Calculations on Cd3SSe2 (Cm) ([001] axis strained uniaxially by -1.5%) with r²SCAN yield a lattice constant a of 22.37 Å, a lattice constant b of 4.304 Å, a lattice constant c of 6.879 Å, a density of 5.289 g/cm³, a mean distance to the nearest neighbour of 2.590 Å and a shortest distance from Se to its first shell of neighbours of 2.634 Å.
With r2SCAN+D3(BJ), we obtain for Bi3SSbTe5 (P1) (under +0.75% shear between [010] and [100]) a mean distance to the nearest neighbour of 2.934 Å, a shortest distance from S to its first shell of neighbours of 2.545 Å and a longest distance from S to its first shell of neighbours of 2.862 Å.
Calculations on GePb7 (P-43m) with PET-OMAD-S (machine-learned potential) (remark: without LO-TO splitting) yield a top optical phonon of 158 cm⁻¹.
Calculations on NiPtRh6 (P-6m2) with BLYP yield a density of states within about 0.2 eV of the Fermi level of 1.718 states/eV per atom, a spin polarisation near the Fermi level of -2.69 % and a largest spin moment on one atom of 0.808 μB.
Calculations on C2FV3 (P-4m2) with WC yield a net moment of 0.27 μB per atom.
Calculations on Pb2GeSe3 (P-3m1) (+2.4% shear strain between [0001] and [1-100]) with GGA-PBE yield an energy relative to the unstrained cell of 2.185 meV/atom and a shear stress of 1.054 GPa.
Calculations on fluorite-type nickel disilicide ([001] axis strained uniaxially by +2.4%) with GFN1-xTB (tight binding) (remark: without LO-TO splitting) yield a top optical phonon of 202 cm⁻¹.
With LDA, we obtain for ScB3N4 (Imm2) (at 3 GPa) a density of states within about 0.2 eV of the Fermi level of 0.129 states/eV per atom.
Calculations on AgAlCu2 (P2/m) with EAM (force field) yield a lowest optical phonon at the zone centre (negative if imaginary) of 71.16 cm⁻¹.
With SevenNet-0 (machine-learned potential), we obtain for ordered FeSn0.25Si0.75 (R3) (under uniaxial strain of +1% in the [0001] direction, other dimensions fixed) an energy relative to the unstrained cell of 0.913 meV/atom and a uniaxial stress, positive in tension of 2.298 GPa.
With SevenNet-0 (machine-learned potential), we obtain for AsIn4PSb2 (R3m) (remark: without LO-TO splitting) a top optical phonon of 281 cm⁻¹.
Calculations on ordered Ga0.25Sc0.75N (Cmmm) with PBE0 yield a theoretical band gap of 2.32 eV.
With GGA-PBE, we obtain for Ba2O6SnTi (P4/mmm) (+1% biaxial strain parallel to (001), zero out-of-plane strain) a mean distance to the nearest neighbour of 2.205 Å, a shortest distance from Ti to its first shell of neighbours of 1.967 Å and a longest distance from Ti to its first shell of neighbours of 2.080 Å.
Calculations on alpha-elemental iron ([110] axis strained uniaxially by +2.25%) with PET-OMat-S (machine-learned potential) yield a volume of 11.5 Å³ per atom. Experiment gives unstrained Fe (Im-3m) a volume of 11.84 Å³/atom (diffraction).
With LDA, we obtain for a sheet of ZrS2 (+1.5% uniaxial strain along a shortest lattice vector, other dimensions held) (remark: without LO-TO splitting) a top optical phonon of 344 cm⁻¹.
Calculations on CdPbTe2 (P3m1) with LDA yield an energy of formation of -0.19 eV per atom.